Computed values

Crystal; Space group; Case; Functional; Remark; Result; experiment
Ti2MoGe6; #21; +0.5% (001) biaxial strain; PBEsol; -; V/N 15 A^3/atom; -
MgGeN2; Cm; -; HSE06; -; electron effective mass m* 0.24 m0; -
CaSnZn2O4; #44; -; rev-vdW-DF2; -; "mass per unit volume 4.583 g/cm³; average nearest-neighbour interatomic distance 2.072 Å; cell length a 5.690 Å; lattice parameter b 5.699 Å; cell parameter along the c axis 7.900 Å; avg. NN distance at the Ca site (4 neighbors) 2.289 Å"; -
CV2; #60; [100] axis strained uniaxially by +1%; r2SCAN; -; "cell length a 4.559 Å; lattice parameter b 5.719 Å; cell parameter along the c axis 5.005 Å; mass per unit volume 5.797 g/cm³; average nearest-neighbour interatomic distance 2.006 Å; shortest V–neighbor distance in the first coordination shell 2.006 Å"; "CV2 (Pbcn): a = 4.57, b = 5.742, c = 5.026 Å (diffraction, on the paper's own axes); unstrained CV2 (Fe2N type, P63/mmc): density = 5750 kg/m³"
TaW6Mo; #123; -; r2SCAN+rVV10; -; formation enthalpy -0.1 eV/atom; -
Al5N2P2As; #119; -; revTPSS; -; DOS within ~0.2 eV of E_F 0.065 states/eV per atom; -
Ag2Al2S2TeSe; #1; 58% unlike-species pairs, P1 ordering; PET-OMat-S (machine-learned potential); -; V/N 25 A^3/atom; -
Hf4N3; C2/m; -2% biaxial strain in the (001) plane; r2SCAN; -; "cell length a 10.44 Å; lattice parameter b 3.139 Å; cell parameter along the c axis 5.594 Å; mass per unit volume 13.91 g/cm³; average nearest-neighbour interatomic distance 2.215 Å; shortest N–neighbor distance in the first coordination shell 2.212 Å"; -
Ti4InCN2; #187; -; GFN1-xTB (tight binding); without LO-TO splitting; highest phonon wavenumber at q = 0 (without LO–TO splitting) 576 cm-1; -
Mn4Fe8NiPt; #5; -; MACE-MPA-0 (machine-learned potential); -; "arithmetic mean of the Voigt and Reuss shear moduli 75.07 GPa; polycrystalline Young's modulus (Hill) 185.7 GPa; Voigt-Reuss-Hill Poisson ratio ν_VRH 0.237; longitudinal sound speed in the polycrystalline material 4.831 km/s; polycrystalline transverse sound velocity 2.836 km/s; θ_D from the mean sound velocity 412.4 K"; -
Pb4BeS4Te; #87; -; MACE-MPA-0 (machine-learned potential); -; "arithmetic mean of the Voigt and Reuss shear moduli 10.11 GPa; polycrystalline Young's modulus (Hill) 27.42 GPa; elastic tensor component C11 59.63 GPa; elastic tensor component C12 18.97 GPa; elastic tensor component C13 14.33 GPa; elastic tensor component C33 71.40 GPa"; -
K2LiGaF6; Fm-3m; at 10 GPa; LDA; -; theoretical lowest direct bandgap 6.956 eV; -
kyanite (Al2SiO5); -; [010] axis strained uniaxially by -1.5%; HSE06; -; V/N 9 A^3/atom; unstrained Al2SiO5 (P-1): volume = 9.19 Å³/atom (diffraction)
IAtCl2; #2; -; HISS+SOC; -; theoretical E_gap 1.5 eV; -
Br3F; #36; -; HSE06+D3; -; "mass per unit volume 3.422 g/cm³; average nearest-neighbour interatomic distance 2.082 Å; cell length a 7.480 Å; lattice parameter b 8.598 Å; cell parameter along the c axis 7.807 Å; mean first-shell distance at the Br site 2.163 Å"; -
Hf5N4; #87; -2.4% (110) biaxial strain; PBEsol; -; V/N 12 A^3/atom; -
ScInSi2O7; #74; -3% biaxial strain parallel to (001), zero out-of-plane strain; PBEsol; -; "strain energy 35.94 meV/atom; direction-averaged in-plane stress σ_ip (positive for tension) -21.34 GPa"; -
MnNbS4; P2/m; -; rev-vdW-DF2; -; "reflectance (589 nm) 32.41 %; 589 nm refractive index 3.055; extinction coefficient κ (λ = 589 nm) 1.280; 193 nm refractive index 1.488; extinction coefficient κ (λ = 193 nm) 1.706"; -
Mn2CoNi; #65; -; LDA; -; magnetization M 0.3 μ_B/atom; -
HfRh4Ag2Si; #123; -; HSEsol+SOC; -; V/N 15 A^3/atom; -
magnesium cyanamide (MgCN2); #166; [0001] axis strained uniaxially by -3%; PET-OMat-S (machine-learned potential); -; "strain energy 9.982 meV/atom; uniaxial normal stress (compression negative) -9.308 GPa"; -
osmium tetraphosphide (OsP4); #20; -; PBEsol; doubtful; "average ε_∞ 18.15; n_avg (long-wavelength limit, mean over directions) 4.260"; -
CaCdOS; #186; [0001] axis strained uniaxially by +1%; r2SCAN; -; V/N 20 A^3/atom; -
MnCu4Hg5; P4/mmm; -; PBEsol; -; magnetization M 0.4 μ_B/atom; -
Hf4ZrRh; #123; uniaxial ε_[001] = +1%, ε_⊥ = 0; LDA; -; "reflectance (589 nm) 55.73 %; 589 nm refractive index 3.291; extinction coefficient κ (λ = 589 nm) 3.365; 193 nm refractive index 1.174; extinction coefficient κ (λ = 193 nm) 2.260"; -
YCr2AlO6; #146; 100% unlike-species pairs, R3 ordering; HSE06; -; magnetization M 0.6 μ_B/atom; -
Ti6Al2P; #189; -; r2SCAN; -; V/N 16 A^3/atom; -
TaTi2S2Se4; Cm; -; rVV10; -; formation enthalpy -1.1 eV/atom; -
Cs2BaZn2Te4; #12; -; SevenNet-0+D3(BJ) (machine-learned potential); -; compression modulus 15 GPa; -
Sc3CoIn2; #123; pressure: 5 GPa; PBEsol+DMFT; -; "largest long-lived d-shell local moment in the paramagnetic state 0.357 μ_B; maximum instantaneous local moment of a d shell 1.461 μ_B; m*/m_band 1.220"; -
CaRuN3; #63; using the CaFeN3 cell parameters; PBEsol; -; theoretical E_gap 0.0 eV; -
HfFe2Al; #123; 33% unlike-species pairs, P4/mmm ordering; r2SCAN; doubtful; spin polarization P close to the Fermi level -43.02 %; -